DFT results

Formula & Space group & Case & Method & Remark & Result & observed \\
\hline
MoVSi₄ & Cmmm, no. 65 & - & PET-OMat-S (machine-learned potential) & without LO-TO splitting & ω_max(Γ) 409 1/cm & - \\
hexagonal diamond elemental silicon & P6₃/mmc, no. 194 & - & rSCAN & - & frequency of the lowest Γ-point optical mode (negative values denote imaginary frequencies) 110.8 1/cm & - \\
anatase-type tin(IV) oxide & - & - & GGA-PBEsol & - & V/N 13.8 A^3/atom & SnO2 (P42/mnm): volume 11.91 Å³/atom (diffraction) \\
InScLa₂O₆ & P2₁/c, no. 14 & -2.4% equibiaxial strain in (001) & MACE-MPA-0 (machine-learned potential) & - & E(ε) − E(0) 12.71 meV atom⁻¹; average in-plane stress (tensile positive) -6.127 GPa & - \\
GaIn₂P₂As & P3m1, no. 156 & - & DFT-LDA & - & formation enthalpy -0.22 eV/atom & - \\
WSeTe & P-6m2 & - & GW (G0W0@PBE) & doubtful & calculated E_gap 0.93 eV & - \\
NbN & Fm-3m & - & GGA-PBEsol & - & total density of states (TDOS) at E_F 0.435 states/eV per atom; mean Fermi velocity ⟨v_F⟩ 8.941 10⁵ m/s & - \\
GeZrSi₂O₈ & I4̄m2, no. 119 & - & HSE06@PBE & - & calculated E_g^dir 2.809 eV & - \\
BaCa2Bi2 & P-3m1 & - & DFT-LDA & - & calculated E_gap 1.01 eV & - \\
Cu3S2Se & P-6m2 & - & GGA-PBEsol & - & V/N 17.3 A^3/atom & - \\
ordered Ba₀.₅Sr₀.₅NbO₃ & P4/mmm, no. 123 & under 20 GPa & SevenNet-0 (machine-learned potential) & - & V/N 12.7 A^3/atom & - \\
PtCoGe₂ & P2₁, no. 4 & - & DFT-LDA & - & θ_D from the mean sound velocity 226.2 K & - \\
KMnTiO4 & Pmc21 & - & PBE+U & - & formation enthalpy -2.62 eV/atom & - \\
MoTa₃Te₈ & P6̄m2, no. 187 & - & rev-vdW-DF2 & - & density 8.665 g cm⁻³; average nearest-neighbor distance 2.786 angstrom; lattice parameter along the a axis 3.638 angstrom; c lattice constant 27.75 angstrom; ⟨d⟩ from the Ta site to its 6 NNs 2.798 angstrom & - \\
GeSi₃C₃Sn & R3m, no. 160 & - & PET-OMAD-S (machine-learned potential) & - & V/N 13.9 A^3/atom & - \\
body-centered cubic wolfram & - & - & rev-vdW-DF2 & - & V/N 15.9 A^3/atom & volume 15.85 Å³/atom (diffraction) \\
HgSnSeTe & Pmm2, no. 25 & uniaxial ε_[010] = +4.5%, ε_⊥ = 0 & PET-OMat-S (machine-learned potential) & - & E(ε) − E(0) 12.37 meV atom⁻¹; axial stress under uniaxial loading (tensile positive) 2.668 GPa & - \\
SnGePb3 & Cm & - & r2SCAN+SOC & - & density of states within about 0.2 eV of the Fermi energy 0.170 states/eV per atom & - \\
Sc2Cd3Sb4 & P-43m & at 1 GPa & r2SCAN+rVV10 & - & calculated E_gap 0.78 eV & - \\
Al₂GaB₃N₆ & Cm, no. 8 & [100] axis strained uniaxially by +1.5% & GGA-PBE & - & calculated E_gap 4.06 eV & - \\
ordered Mg₀.₅Cd₀.₅GeO₃ & R3, no. 146 & - & GGA-PBEsol & - & calculated E_gap 2.24 eV & - \\
SiC (carborundum) & P6₃/mmc, no. 194 & [112̄0] axis strained uniaxially by +2% & GGA-PBEsol & - & density of states within about 0.2 eV of the Fermi energy 0.112 states/eV per atom & - \\
monoclinic AlGaO₃ & C2/m, no. 12 & uniaxial ε_[100] = +1.6%, ε_⊥ = 0 & GGA-PBE & - & calculated E_g^dir 3.460 eV & AlGaO3 (alloy, R-3c): band gap 6.45 eV (film, XPS energy-loss onset) \\
GeBi₂Sb₂S₇ & P3̄m1, no. 164 & - & DFT-LDA & - & effective mass of electrons 0.21 m_e & - \\
HfGeO₄ (hafnium germanate) & Cmmm, no. 65 & biaxially strained by +3% in the (001) plane, cell otherwise fixed & DFT-LDA & - & E(ε) − E(0) 28.17 meV atom⁻¹; average in-plane stress (tensile positive) 13.41 GPa & - \\
ordered Zn₃Ga₀.₅Al₁.₅O₆ & Cm, no. 8 & -1% equibiaxial strain in (001) & r²SCAN & - & effective mass of electrons 0.29 m_e & - \\
BaCuGaP2 & I-4m2 & - & SevenNet-0 (machine-learned potential) & - & V/N 21.0 A^3/atom & - \\
Sn₂Pt & Fm3̄m, no. 225 & lattice fixed to that of PtAl₂ & GGA-PBE & - & calculated E_gap 0.00 eV & - \\
ordered Hf₀.₅Zr₀.₅S₂ & P3̄m1, no. 164 & [11̄00] axis strained uniaxially by -0.8% & PBE+D3(BJ) & doubtful & effective mass of electrons 0.55 m_e & - \\
SnNiCu₂ & Amm2, no. 38 & -2% equibiaxial strain in (001) & GGA-PBEsol & - & longest Cu bond length in the first coordination shell 2.906 angstrom; (001) out-of-plane strain 2.425 % & - \\
ordered WTiSi₁.₅Ge₀.₅ & Pmm2, no. 25 & +2% equibiaxial strain in (010) & GGA-PBEsol & - & density of states within about 0.2 eV of the Fermi energy 0.446 states/eV per atom; E(ε) − E(0) 8.570 meV atom⁻¹; average in-plane stress (tensile positive) 4.506 GPa & - \\
BiCe₂O₂ & I4/mmm, no. 139 & - & GGA-PBEsol & - & density of states within about 0.2 eV of the Fermi energy 1.995 states/eV per atom; spin polarization ratio near the Fermi energy 89.24 %; maximum site-projected spin moment 0.536 μB & - \\